First-principles data

| crystal | symmetry | method | volume [Å³ per atom] | measured |
|---|---|---|---|---|
| YTaO4 | No. 115 | SevenNet-l3i5 (machine-learned potential) | 11.6 | YTaO4 (P2/c): volume 12.22 Å³/atom (diffraction) |